| Crystal | Symmetry | System | lab value | Theory | Remark | ω_max(Γ) [1/cm] |
|---|---|---|---|---|---|---|
| Al1 Co1 Ru1 W1 | Pmmm | - | - | r²SCAN | without LO-TO splitting | 364 |
| Fe1 Ni2 Ta1 | P4/mmm | - | - | PET-OMat-S (machine-learned potential) | without LO-TO splitting | 254 |
| Al4 Fe1 Ge2 Y2 | I4/mmm | - | - | SevenNet-0 (machine-learned potential) | without LO-TO splitting | 326 |
| ordered Cd₀.₅Zn₀.₅Te | R3m | - | - | PET-OMat-S (machine-learned potential) | without LO-TO splitting | 164 |
| Co5 Ir1 Ta1 Ti1 | Pmm2 | - | - | PET-OMat-S (machine-learned potential) | without LO-TO splitting | 270 |
| ordered Hf₀.₅Zr₀.₅Ti₂MoC₃ | Pm | - | - | PET-OMat-S (machine-learned potential) | without LO-TO splitting | 667 |
| Ba4 Br5 Sb1 | C2/m | - | - | SevenNet-l3i5 (machine-learned potential) | without LO-TO splitting | 110 |
| C₄H₆Cl₁₀Ge₄ | P1̄ | - | - | PET-MAD-S 1.6+D3(BJ) (machine-learned potential) | without LO-TO splitting | 3089 |
| hcp Cu | P63/mmc | - | - | LDA | without LO-TO splitting | 279 |
| Fe1 La2 Se6 Ti1 | Fm3̄m | - | - | MACE-MPA-0 (machine-learned potential) | without LO-TO splitting | 260 |
| ordered NbCoSi₀.₅Ge₀.₅ | P4̄m2 | - | - | MACE-MPA-0 (machine-learned potential) | without LO-TO splitting | 289 |
| K2CdSiTe4 | I-42m | - | - | PET-MAD-S 1.6 (machine-learned potential) | without LO-TO splitting | 336 |
| As1 La1 P1 Ru2 | I4mm | - | - | r²SCAN | without LO-TO splitting | 354 |
| Ag3 Fr1 Na2 Sb2 | R3̄m | - | - | PBEsol | without LO-TO splitting | 215 |
| ordered MnAl₀.₅Ga₀.₅ | P4/mmm | - | - | PBEsol | without LO-TO splitting | 339 |
| Ga4 Ta1 Zr1 | P6/mmm | - | - | PET-OMat-S (machine-learned potential) | without LO-TO splitting | 216 |
| CO2 | Pnma | at 3 GPa | CO2 (alpha-CO2 (cubic), Pa-3): highest zone-centre phonon = 2344 cm⁻¹ (film, 65 K, infrared transmission spectroscopy) | PET-MAD-S 1.6+D3(BJ) (machine-learned potential) | without LO-TO splitting | 2354 |
| C2 La1 Ru1 | Cmcm | - | - | MACE-MPA-0 (machine-learned potential) | without LO-TO splitting | 1177 |
| Ag2 Cd1 O4 Pb1 | P2/m | - | - | MACE-MPA-0 (machine-learned potential) | without LO-TO splitting | 407 |
| Co3 Fe1 Pt1 | P2₁/m | - | - | EAM (force field) | without LO-TO splitting | 287 |
| C₁₀H₄F₃NO₂S | P2₁/c | under 6 GPa | - | rVV10 | without LO-TO splitting | 3274 |
| C₄H₃BrN₂ | P2₁/c | under 3 GPa | - | rVV10 | without LO-TO splitting | 3116 |
| Al4 Cu1 Ni1 | P3m1 | - | - | EAM (force field) | doubtful: it relaxed to a cell whose proportions differ from the given one's by over 8%; without LO-TO splitting | 296 |
| ordered Ga₀.₅Al₀.₅As₀.₇₅Sb₀.₂₅ | P3m1 | - | - | HISS | without LO-TO splitting | 379 |